Simulation summary

r2SCAN run on intermetallic PtAg3, (010) slab, ~8 Å thick ({110} of the parent cubic lattice), outermost Ag replaced by Cu finished: mean density of states in a window of roughly ±0.2 eV centred on E_F = 0.346 states/eV per atom
PBEsol run on (110) tetragonal intermetallic TiNbPdZn surface (#99), 4.0 Å slab (remark: doubtful) finished: mean density of states in a window of roughly ±0.2 eV centred on E_F = 0.962 states/eV per atom
TM run on (010) monoclinic intermetallic PtPd5 surface (#12), 12.4 Å slab finished: mean density of states in a window of roughly ±0.2 eV centred on E_F = 2.179 states/eV per atom
WC run on (110) tetragonal intermetallic VNi2Al3 surface (#123), 5.9 Å slab (remark: doubtful) finished: mean density of states in a window of roughly ±0.2 eV centred on E_F = 0.552 states/eV per atom, spin polarization near the Fermi level = 19.24 %
r2SCAN run on intermetallic SrZn, (001) slab, ~12 Å thick, outermost Zn replaced by Cd finished: mean density of states in a window of roughly ±0.2 eV centred on E_F = 0.859 states/eV per atom
mBEEF run on Ti3Se (Cmcm), (010) surface, 4.7 Å film finished: mean density of states in a window of roughly ±0.2 eV centred on E_F = 0.895 states/eV per atom
r²SCAN+rVV10+SOC run on orthorhombic intermetallic V3W3Mo2 (#71) finished: mean density of states in a window of roughly ±0.2 eV centred on E_F = 0.530 states/eV per atom
AM05 run on tetragonal intermetallic ZrTa2Nb3 (#123) finished: mean density of states in a window of roughly ±0.2 eV centred on E_F = 1.532 states/eV per atom
PBEsol run on tetragonal yttrium iridium gallium silicide (YIr2GaSi) (#129), (100) slab, 10.2 Å slab finished: mean density of states in a window of roughly ±0.2 eV centred on E_F = 0.645 states/eV per atom
r²SCAN+SOC run on HfZrMoZn (P4mm), (110) surface, 9.5 Å film finished: mean density of states in a window of roughly ±0.2 eV centred on E_F = 0.974 states/eV per atom
PBEsol run on (100) tetragonal intermetallic TiFe2Co5 surface (#139), 7.7 Å slab (remark: doubtful) finished: mean density of states in a window of roughly ±0.2 eV centred on E_F = 0.966 states/eV per atom, spin polarization near the Fermi level = -56.86 %, maximum site-projected spin moment = 2.902 μB
r2SCAN run on orthorhombic intermetallic HfAu4Ga (#65) finished: mean density of states in a window of roughly ±0.2 eV centred on E_F = 0.235 states/eV per atom
HISS run on tetragonal intermetallic Sc5MnCu4 (#123) finished: mean density of states in a window of roughly ±0.2 eV centred on E_F = 0.511 states/eV per atom, spin polarization near the Fermi level = 2.96 %, maximum site-projected spin moment = 4.392 μB
HSE06 run on (10-10) hexagonal intermetallic YCoGa surface (#189), 17.9 Å slab finished: mean density of states in a window of roughly ±0.2 eV centred on E_F = 0.549 states/eV per atom
HSE06 run on LaZn5Ga2 (Immm), (010) surface, 14.1 Å film finished: mean density of states in a window of roughly ±0.2 eV centred on E_F = 0.246 states/eV per atom
HSE06 run on Mg3YZn3 (P63/m), (0001) surface, 11.4 Å film finished: mean density of states in a window of roughly ±0.2 eV centred on E_F = 0.471 states/eV per atom
HSE06 run on (110) cubic intermetallic HfNbMnCo surface (#216), 8.7 Å slab finished: mean density of states in a window of roughly ±0.2 eV centred on E_F = 0.395 states/eV per atom, spin polarization near the Fermi level = 2.03 %, maximum site-projected spin moment = 4.112 μB
r2SCAN run on rhombohedral scandium zirconium nitride (Sc2ZrN2) (#166) finished: mean density of states in a window of roughly ±0.2 eV centred on E_F = 0.485 states/eV per atom
HSE06 run on (11-20) hexagonal Ti4ZnGeC2 surface (#187), 6.1 Å slab finished: mean density of states in a window of roughly ±0.2 eV centred on E_F = 0.474 states/eV per atom
HSE06 run on tetragonal holmium copper silicide (HoCu2Si2) (#139) finished: mean density of states in a window of roughly ±0.2 eV centred on E_F = 0.178 states/eV per atom, spin polarization near the Fermi level = 2.69 %, maximum site-projected spin moment = 4.035 μB [experimental value: ordered moment 8.22 μB (for Ho, 4.2 K, neutron powder diffraction)]
HSE06 run on Au5Sn4 (I4/m), (001) surface, 6.1 Å film (remark: doubtful: the k-mesh, or the interpolation on it, may be too coarse) finished: mean density of states in a window of roughly ±0.2 eV centred on E_F = 0.287 states/eV per atom
optB88-vdW run on hexagonal magnesium platinum aluminum germanide (Mg3PtAl3Ge2) (#189), (10-10) slab, 17.5 Å slab finished: mean density of states in a window of roughly ±0.2 eV centred on E_F = 0.244 states/eV per atom
r2SCAN run on monoclinic titanium vanadium nitride (Ti2VN3) (#11), (010) slab, 8.8 Å slab finished: mean density of states in a window of roughly ±0.2 eV centred on E_F = 0.419 states/eV per atom
r2SCAN run on hexagonal magnesium yttrium platinum silicide (Mg3Y3PtSi2) (#189), (10-10) slab, 6.2 Å slab finished: mean density of states in a window of roughly ±0.2 eV centred on E_F = 0.402 states/eV per atom